Simulation summary

Calculations on SnGa3Te4 in #12 with r2SCAN+rVV10 yield a formation energy of -0.35 eV per atom.
Calculations on LiMn2(PO4)2·2H2O in #1 with r2SCAN+U yield a magnetic moment of 0.00 μB per atom.
Calculations on TiHf8ScN12 in #10 with DFT-r2SCAN yield a shear modulus of 142 GPa and a Young's modulus of 352 GPa.
Calculations on the double perovskite WZnSr2O6 (011) surface in #14 with DFT-r2SCAN (remark: perhaps lowered by a distortion) yield a surface energy of 1.05 J/m².
Calculations on Hf4CaO9 in #82 with DFT-r2SCAN yield a density of 9.04 g/cm³, an energy above competing phases of 62 meV/atom and a cohesive energy of 7.51 eV/atom.
With DFT-r2SCAN, we obtain for Ni5NbLi2Sb2 in #139 a volume of 14.9 Å³ per atom.
With r2SCAN+U (on a learned potential's structures, which DFT didn't relax again where its forces were small, with any size correction from that potential's own relaxations), we obtain for Mg4NiO5 in Fdd2 (ion: O, by: vacancy, directions: 1) (remark: here with no correction for the supercell's size) a migration barrier for O by vacancies along the easiest path of 0.42 eV.
With DFT-r2SCAN, we obtain for Al4CO4 in #9 a computed band gap of 4.20 eV.
Calculations on NaLi3Mg2Ge2Se8 in P1 with the study of doping limits (r2SCAN, against HSE06's band edges) yield a p-type doping limit above the valence-band top of 1.02 eV, a n-type doping limit below the conduction-band bottom of 1.08 eV and a lower doping limit of 1.02 eV.
Calculations on LiNaSi10O21 in #2 with DFT-HSE06 yield a computed least direct gap of 6.28 eV.
Calculations on the CsCl-type RuSi (110) surface in #221 (slab: large) with the study of adsorption in BEEF-vdW (on RPBE's structures) yield a spread of the adsorption energy of H over BEEF-vdW's ensemble of 0.11 eV.
With DFT-r2SCAN, we obtain for Ga(OH)2Cl in Cc a volume of 11.9 Å³ per atom.
With DFT-r2SCAN, we obtain for Sn2Co in #140 a largest atomic moment of 0.59 μB, a magnetisation of 0.00 T, a size of the spin polarisation at Fermi level of 0.00 % and a lead of parallel spins over the best other order of -18 meV per magnetic atom.
Calculations on the Ga3Co (111) surface in #136 with the study of adsorption in HSE06 (starting from r2SCAN+rVV10's structures) (remark: on one of two sides that nearly tie) yield an adsorption energy of H by HSE06 of -0.52 eV.
Calculations on CdSb2O6 in Pnma with r2SCAN+rVV10 yield a shear modulus of 78 GPa and a Young's modulus of 201 GPa.
With r2SCAN+U, we obtain for RhFe2BO6 in #62 a bulk modulus of 204 GPa.
With SCAN, we obtain for Al2Ru3Zr in #164 a volume of 14.5 Å³ per atom.
With DFT-r2SCAN, we obtain for the Na3Ge3TaSi2O14 (10-12) surface in #150 a surface energy of 1.14 J/m².
With DFT-HSE06, we obtain for PdH2TeO6 in #1 a computed band gap of 3.32 eV.
With DFT-r2SCAN, we obtain for AlRuFe2Sc2 in #12 a formation energy of -0.40 eV per atom.
Calculations on VRb3Se3S in #62 with r2SCAN+rVV10 yield a shear modulus of 10 GPa and a Young's modulus of 25 GPa.
As measured, TaNaO3 (Pnma) has a formation enthalpy of -1378 kJ/mol, or -2.856 eV/atom (orthorhombic perovskite, powder, 298 K, oxide melt solution calorimetry with thermochemical cycle). With DFT-r2SCAN, we obtain for orthorhombic perovskite TaNaO3 in #62 a formation energy of -2.90 eV per atom.
With DFT-r2SCAN, we obtain for the GaBi3O6 (130) surface in #36 an adsorption energy of H on an anion of 0.35 eV.
With r2SCAN+U+rVV10, we obtain for Tc2Mo2O13 in #36 a formation energy of -1.61 eV per atom.
With DFT-r2SCAN, we obtain for WV15Mg31CuO72 in #143 a formation energy of -2.75 eV per atom.
Calculations on Ga13Cs3As10 in #148 with DFT-r2SCAN yield a formation energy of -0.40 eV per atom.
With DFT-HSE06, we obtain for GaInBiLaO6 in #7 a magnetic moment of 0.00 μB per atom.
With DFT-r2SCAN, we obtain for Sb12SiO20 in #197 a volume of 14.8 Å³ per atom.
Calculations on Sc2Zn2Sr3As2O5 in #139 with DFT-r2SCAN yield a density of 5.13 g/cm³, an energy above competing phases of 0 meV/atom and a cohesive energy of 5.14 eV/atom.
Calculations on TaNiNdCaO6 in #7 with r2SCAN+U yield a bulk modulus of 169 GPa.
Calculations on Pt3RhSb4 in #10 with DFT-r2SCAN yield a volume of 20.4 Å³ per atom.
Calculations on HgF2 in #225 with DFT-r2SCAN yield a computed band gap of 1.50 eV.